Computed values

With r2SCAN + SOC, we obtain for orthorhombic Sb2TeS5 (Cmcm) (remark: The undoped crystal's own electrons and holes change the coefficient by 10 μV/K or more up to 10¹⁹ per cm³ at 600 K and up to 10²⁰ at 900 K, and the second set's often at heavier doping and lower temperature too. Those values, of which some even have their sign reversed, hang on the gap, and on giving electrons and holes the same relaxation time. r2SCAN usually makes a gap too narrow. HSE06 gives these bands a gap of 0.65 eV) a undoped Seebeck coefficient (c, 300 K) of -444 μV/K, a undoped Seebeck coefficient (c, 600 K) of -193 μV/K and a undoped Seebeck coefficient (c, 900 K) of -68 μV/K. Calculations on electron transport in cubic Bi2(CO3)3 (bismuth(III) carbonate) (I2_13) with HSE06 + SOC yield a highest power factor over relaxation time (300 K) of 9.3 ×10¹⁰ W/(m K² s), a highest power factor over relaxation time (600 K) of 14 ×10¹⁰ W/(m K² s) and a highest power factor over relaxation time (900 K) of 17 ×10¹⁰ W/(m K² s). Calculations on tetragonal AgCu2SbS4 (I-42m) with r2SCAN yield a mean linear thermal expansion at 300 K of 10.6 ppm/K, a mean linear thermal expansion from 300 to 1000 K of 11.6 ppm/K, a fully quasi harmonic thermal expansion at 300 K of 11.3 ppm/K, an electrons part of thermal expansion of 0.1 ppm/K, a mean Gruneisen parameter at 300 K of 1.17 and a thermal pressure at 300 K of 2.2 MPa/K. With r2SCAN+rVV10, we obtain for orthorhombic barium iron sulfide Ba2FeS3 (Pnma) (temperature: 300 K) a lattice thermal conductivity (a) of 2.4 W/(m K), a lattice thermal conductivity (b) of 3.2 W/(m K) and a lattice thermal conductivity (c) of 2.3 W/(m K). Calculations on T′-phase praseodymium cuprate (temperature: 300 K) with r2SCAN yield a median speed (heat carriers along the worst direction) of 2.1 km/s and a median lifetime (heat carriers along the worst direction) of 7.2 ps. Calculations on rhombohedral gold rhodium sulfide AuRhS2 (R-3m) with r2SCAN + SOC (remark: The undoped crystal's own electrons and holes change the coefficient by 10 μV/K or more up to 10¹⁸ per cm³ at 600 K and up to 10¹⁹ at 900 K, and the second set's often at heavier doping and lower temperature too. Those values, of which some even have their sign reversed, hang on the gap, and on giving electrons and holes the same relaxation time. r2SCAN usually makes a gap too narrow. HSE06 gives these bands a gap of 1.53 eV) yield a undoped Seebeck coefficient (a, 600 K) of -520 μV/K, a undoped Seebeck coefficient (a, 900 K) of -351 μV/K, a undoped Seebeck coefficient (c, 600 K) of -331 μV/K and a undoped Seebeck coefficient (c, 900 K) of -227 μV/K. With r2SCAN, we obtain for rhombohedral lanthanum magnesium platinum oxide La2MgPtO6 (R-3) a rms displacement at 298 K (La, c) of 0.082 Å, a rms displacement at 298 K (La, perpendicular to c) of 0.075 Å, a rms displacement at 298 K (Mg, c) of 0.068 Å, a rms displacement at 298 K (Mg, perpendicular to c) of 0.068 Å, a rms displacement at 298 K (Pt, c) of 0.052 Å and a rms displacement at 298 K (Pt, perpendicular to c) of 0.051 Å. When Cs2SnI4Br2 (alloy, Fm-3m) is measured, the band gap is 1.4 eV (film, from diffuse reflectance spectra). Calculations on monoclinic Cs2SnI4Br2 (C2/m) with r2SCAN+rVV10 yield a computed least direct gap of 0.49 eV and a computed band gap with spin-orbit coupling of 0.46 eV. Calculations on rhombohedral thallium holmium sulfide TlHoS2 (R-3m) with r2SCAN + SOC yield a undoped carriers of each sign (900 K) of 4.8e+15 per cm³. With r2SCAN, we obtain for tetragonal calcium cobalt phosphide CaCo2P2 (I4/mmm) a percent change of axes for 1 percent of volume (a) of 0.20 and a percent change of axes for 1 percent of volume (c) of 0.61. With HSE06 + SOC, we obtain for electrons in YMgIn (P-62m) a Seebeck coefficient at 300 K (doping 1e+18 per cm³) of -9 μV/K, a Seebeck coefficient at 300 K (doping 1e+19 per cm³) of -9 μV/K, a Seebeck coefficient at 300 K (doping 1e+20 per cm³) of -10 μV/K and a Seebeck coefficient at 300 K (doping 1e+21 per cm³) of -16 μV/K. With r2SCAN, we obtain for Sr2ScAlS5 (Cmc21) (at 300 K) a median free path (heat carriers) of 20 nm, a median speed (heat carriers) of 2.4 km/s and a median lifetime (heat carriers) of 8.1 ps. Calculations on chalcomenite (CuSeO3·2H2O) with r2SCAN and HSE06 yield a strongest infrared line of 3085 cm-1, a strongest infrared line's intensity of 1957 km/mol, a total infrared intensity of 11716 km/mol and a highest polar longitudinal frequency of 3635 cm-1. With HSE06 + SOC, we obtain for electron transport in monoclinic Ag3PO4 (silver(I) phosphate) (C2/c) a highest power factor over relaxation time (300 K) of 3.2 ×10¹⁰ W/(m K² s), a highest power factor over relaxation time (600 K) of 9.0 ×10¹⁰ W/(m K² s) and a highest power factor over relaxation time (900 K) of 16 ×10¹⁰ W/(m K² s). Calculations on triclinic ZnGa2Te3S (P1) (temperature: 300 K) with r2SCAN+rVV10 yield a cubic forces at classical thermal displacements percent of harmonic of 19, a four phonon percent of heat carrying phonons scattering of 8 and a tunnelling percent of conductivity of 1. With r2SCAN, we obtain for alpha-gadolinium metaborate (temperature: 300 K) a median free path (heat carriers) of 4.6 nm, a median speed (heat carriers) of 3.3 km/s and a median lifetime (heat carriers) of 2.2 ps.